First-principles data

[DFT-r2SCAN] Si₃C (P4̄m2), neutral interstitial O atom, 32-atom supercell, Si-rich conditions (remark: doubtful: it includes the strain energy of another functional's geometry): E_form = -2.46 eV
[r2SCAN+rVV10] Ru₅Ni (Pmn2₁): calculated energy gap = 0.00 eV
[HSE06@PBE] Cd2ZnSSe2 (Cm), (010) surface, 4.2 Å film: calculated energy gap = 2.98 eV
[PET-OMat-S (machine-learned potential)] Sc₃InN₄ (Pmmm), neutral N vacancy (site 3 of 3), 32-site supercell, all Δμ = 0 relative to the elemental phases: E_form = 2.23 eV
[DFT-HSE06] HgS (mercury(II) sulfide) (P6₃mc), (101̄0) surface plane, t_film = 11.0 Å: calculated energy gap = 1.17 eV [observed: bulk HgS (α (cinnabar, hexagonal), P3121): band gap = 2.0 eV]
[DFT-r2SCAN] NbWAlC (P6̄m2), B replacing C, 1 out of 8: density of electronic states g(E) within roughly 0.4 eV on either side of the Fermi level = 0.407 states/eV per atom
[SevenNet-0 (machine-learned potential)] ScAgSn (P6̄2m): V/N = 21.8 A^3/atom [observed: volume = 20.94 Å³/atom (293 K, diffraction)]
[DFT-PBE] Ag₆AlBi (Pmm2), Si replacing Al, 1 out of 4: lattice parameter a = 4.718 Å, unit-cell parameter b = 6.478 Å, unit-cell parameter c = 5.042 Å, doped-site bond distance d_avg, averaged over the 12 nearest neighbours = 2.955 Å, per-atom volume change ΔV/V0 = -0.096 %